First-principles data

Formula & Symmetry & Case & Functional & Result & measured \\
\hline
monoclinic BaBiO$_3$ & #12 & +2% (100) biaxial strain & PBE & lattice constant a 10.74 Å; lattice constant b 6.338 Å; lattice constant c 6.388 Å; density 7.468 g/cm³; mean distance to the nearest neighbour 2.301 Å; shortest distance from O to its first shell of neighbours 2.148 Å & BaBiO3 (perovskite, C2/m): a = 4.354 Å (pseudo-cubic cell parameter of monoclinic crystal, powder x-ray diffraction, on the paper's own axes); unstrained BaBiO3 (orthorhombic): density = 7.88 g/cm³ \\
MgZnSi$_2$N$_4$ & #4 & +1.5% (001) biaxial strain & PBEsol & lattice constant a 5.332 Å; lattice constant b 5.096 Å; lattice constant c 6.277 Å; density 3.931 g/cm³; mean distance to the nearest neighbour 1.828 Å; shortest distance from Zn to its first shell of neighbours 2.046 Å & - \\
Ir$_3$AgCu$_4$Al$_8$ & #8 & +0.5% (100) biaxial strain & PBE & lattice constant a 17.28 Å; lattice constant b 4.238 Å; lattice constant c 7.315 Å; density 7.850 g/cm³; mean distance to the nearest neighbour 2.508 Å; shortest distance from Al to its first shell of neighbours 2.444 Å & - \\
Mg3FeB8 & Cmmm & - & PBE & lattice constant a 6.747 Å; lattice constant b 10.50 Å; lattice constant c 3.029 Å; density 3.331 g/cm³; mean distance to the nearest neighbour 1.954 Å; shortest distance from B to its first shell of neighbours 1.706 Å & - \\
TiSi$_2$O$_6$ & #21 & - & PBEsol & lattice constant a 5.156 Å; lattice constant b 9.436 Å; lattice constant c 5.825 Å; density 2.344 g/cm³; mean distance to the nearest neighbour 1.643 Å & - \\
SrRuO3 & Cmcm & - & PBEsol & lattice constant a 3.212 Å; lattice constant b 9.995 Å; lattice constant c 7.400 Å; density 6.618 g/cm³; mean distance to the nearest neighbour 2.089 Å; shortest distance from O to its first shell of neighbours 1.937 Å & SrRuO3 (orthorhombic, Pnma): density = 6.484 g/cm³ \\
LiGeTaO5 & C2/c & -1.2% uniaxial strain along [010] & PBEsol & lattice constant a 7.632 Å; lattice constant b 8.024 Å; lattice constant c 7.526 Å; density 5.650 g/cm³; mean distance to the nearest neighbour 1.822 Å; shortest distance from O to its first shell of neighbours 1.753 Å & LiGeTaO5 (C2/c): a = 7.589, b = 8.13, c = 7.509 Å (diffraction structure determination, on the paper's own axes) \\
paraelectric LiNbO$_3$ & - & -1.5% (0001) biaxial strain & LDA & lattice constant a 5.053 Å; lattice constant c 13.72 Å; density 4.854 g/cm³; mean distance to the nearest neighbour 1.898 Å; shortest distance from O to its first shell of neighbours 1.882 Å; longest distance from O to its first shell of neighbours 1.963 Å & unstrained LiNbO3 (R-3c): a = 5.138, c = 13.499 Å (diffraction); unstrained LiNbO3 (trigonal 3m, R3c): density = 4.64 g/cm³ (single crystal) \\